DFT results

Formula & Symmetry & Case & Method & Remark & Result & measured \\
\hline
α-B$_{2}$Mo & P6/mmm & - & PBEsol+D3(BJ) & - & electronic density of states near the Fermi level (within about 0.4 eV) 0.480 states/eV per atom & - \\
AgAl$_{7}$La$_{2}$ & P4mm & lead incorporated on the aluminum sublattice (site 4 of 5), 1/28 substitution & r²SCAN+SOC & doubtful: it includes the strain energy of another functional's geometry & ΔE$_{sub}$ 1.01 eV & - \\
NbCoSi & F-43m & - & GGA-PBEsol & - & CBM effective mass 0.21 m_0 & - \\
FeIr$_{2}$Mg & P4/mmm & - & LDA & - & electronic density of states near the Fermi level (within about 0.4 eV) 0.934 states/eV per atom; maximum site-projected spin moment 1.948 Bohr magnetons & - \\
Cu3Au-type MnNi$_{3}$ & - & - & GGA-PBEsol & - & cell volume per atom 10.8 Å³ per atom & volume = 11.60 Å³/atom (diffraction) \\
AlC$_{2}$Nb$_{4}$P & P$\bar{6}$m2 & - & HSE & - & electronic density of states near the Fermi level (within about 0.4 eV) 0.316 states/eV per atom & - \\
AlHf$_{3}$N & Cmcm & cadmium incorporated on the hafnium sublattice (14-fold site), 1/18 substitution & r²SCAN+rVV10 & - & electronic density of states near the Fermi level (within about 0.4 eV) 0.472 states/eV per atom & - \\
Ga3TeSeS & - & Al replacing Ga (next to 1 Ga, 1 S and 2 Te) in a sheet, 8.33% Al & r²SCAN & doubtful & IP 5.52 eV & - \\
GePt$_{2}$Si & P2$_{1}$/m & neutral interstitial nitrogen atom, periodic cell with 32 atoms & GGA-PBEsol & - & electronic density of states near the Fermi level (within about 0.4 eV) 0.256 states/eV per atom & - \\
GeSi$_{2}$Sn(100) surface & P2/m & film thickness: 20.0 Å, termination: H & GGA-PBEsol & - & IP 3.94 eV & - \\
Bi$_{2}$GaIn$_{8}$(010) surface & Immm & d$_{slab}$ = 8.0 Å & vdW-DF3-opt1 & doubtful: it includes the strain energy of another functional's geometry & surface energy per unit area 0.47 J m⁻² & - \\
AuCMnY$_{2}$ & P4/mmm & oxygen incorporated on the carbon sublattice, 1/6 substitution & WC & doubtful: it includes the strain energy of another functional's geometry & ΔE$_{sub}$ -4.75 eV & - \\
NbW2Ge2Si4 & I4mm & (110) surface, 9.2 Å film & BLYP & doubtful: it includes the strain energy of another functional's geometry & surface energy per unit area 1.34 J m⁻² & - \\
trigonal TlCdAsBr$_{6}$ & #149 & (11$\bar{2}$0) face, 6.9 Å slab & GGA-PBEsol & - & IP 6.72 eV & - \\
CoF$_{6}$Hf & Fm$\bar{3}$m & copper incorporated on the cobalt sublattice, 1/4 substitution & r²SCAN+rVV10 & doubtful: the run may have ended in a false, metastable or unconverged electronic or spin state & electronic density of states near the Fermi level (within about 0.4 eV) 0.361 states/eV per atom; spin polarization around the Fermi energy -100 % & - \\
Co$_{7}$Ir(11$\bar{2}$0) surface & R$\bar{3}$m & d$_{slab}$ = 6.3 Å & r²SCAN & doubtful: the cells may be in different spin or electronic states, so their differences needn't come from the stated change & net magnetization 1.71 Bohr magnetons per atom & - \\
Al$_{3}$Co & P$\bar{3}$m1 & neutral aluminum vacancy (12-fold site), 36-atom supercell, Al-rich conditions & HSE & doubtful: it includes the strain energy of another functional's geometry & formation energy E$_{f}$ 0.50 eV & - \\
MnAl & Pm-3m & - & WC & - & electronic density of states near the Fermi level (within about 0.4 eV) 0.967 states/eV per atom; spin polarization around the Fermi energy -77.14 %; maximum site-projected spin moment 1.772 Bohr magnetons & MnAl (τ, P4/mmm): ordered moment = 1.94 μB (for Mn) \\
C$_{3}$Hf$_{2}$Zr & P$\bar{1}$ & tungsten incorporated on the zirconium sublattice, 1/4 substitution & r²SCAN & - & electronic density of states near the Fermi level (within about 0.4 eV) 0.174 states/eV per atom & - \\
Al$_{6}$OsReU$_{4}$(10$\bar{1}$0) surface & P$\bar{3}$m1 & d$_{slab}$ = 9.0 Å & r²SCAN & doubtful: the cells may differ in a second way, such as a distortion that only some of them made, so their differences needn't come from the stated change & net magnetization 0.38 Bohr magnetons per atom & - \\
Ba$_{2}$Ga$_{3}$In & Fmmm & neutral gallium vacancy (site 2 of 2), periodic cell with 24 atoms & r²SCAN & - & mean outward displacement of first-shell atoms from the defect site 0.163 Å; displacement d$_{max}$ of the most displaced host atom 0.224 Å & - \\
As$_{3}$Ga$_{4}$InP$_{2}$ & I$\bar{4}$m2 & - & GGA-PBEsol & - & elastic stiffness constant C$_{13}$ 52.14 GPa; elastic stiffness constant C$_{33}$ 111.0 GPa; elastic stiffness constant C$_{44}$ 53.77 GPa; Hill-averaged Poisson ratio 0.253; empirically predicted hardness H$_{V}$ 6.368 GPa; longitudinal wave velocity of the polycrystalline aggregate 5.058 km/s & - \\
MgLa2Ge2 & P4/mbm & neutral Ge-on-Mg antisite, 30-atom cell & GGA-PBEsol & - & electronic density of states near the Fermi level (within about 0.4 eV) 0.420 states/eV per atom & - \\
As$_{2}$NiSrV & I$\bar{4}$m2 & - & PBEsol+DMFT & - & largest paramagnetic-state d-shell local moment at long times 1.009 Bohr magnetons; max. instantaneous d moment 2.131 Bohr magnetons & - \\
Ta2W2S3Se5 & P3m1 & neutral Se vacancy (site 1 of 5), 48-atom cell & HSE & - & electronic density of states near the Fermi level (within about 0.4 eV) 0.294 states/eV per atom & - \\
C$_{4}$MoSi$_{2}$Ti & P3m1 & neutral silicon vacancy (site 2 of 2), periodic cell with 32 atoms & r²SCAN & - & mean outward displacement of first-shell atoms from the defect site 0.259 Å; displacement d$_{max}$ of the most displaced host atom 0.303 Å & - \\
Br$_{6}$CrCs$_{2}$Li(10$\bar{1}$0) surface & P$\bar{3}$m1 & d$_{slab}$ = 12.9 Å & BLYP & doubtful: it includes the strain energy of another functional's geometry & surface energy per unit area 0.07 J m⁻² & - \\
Al$_{8}$Au(001) surface & I4/mmm & d$_{slab}$ = 8.0 Å & r²SCAN & - & work function Φ 4.49 eV & - \\
AsCl$_{5}$Fr$_{2}$ & I4mm & neutral francium vacancy, periodic cell with 32 atoms & HSE & - & calculated maximum gap around the Fermi energy 3.716 eV; total spin moment m$_{s}$ of the cell 1 Bohr magnetons; maximum site-projected spin moment 0.100 Bohr magnetons & - \\
perovskite MnO$_{3}$Ti(100) surface & - & d$_{slab}$ = 10.6 Å & r²SCAN & not the ground state & mean nearest-neighbour distance 1.919 Å; film thickness measured between the outermost atomic centers 9.948 Å; separation of the closest pair of atoms 1.799 Å & - \\
Mo$_{3}$V(010) surface & Immm & d$_{slab}$ = 6.5 Å & HSE12s & - & work function Φ 4.77 eV & - \\
A15 PtTi$_{3}$ & - & arsenic incorporated on the titanium sublattice, 1/24 substitution & GGA-PBEsol & - & ΔE$_{sub}$ -0.31 eV & - \\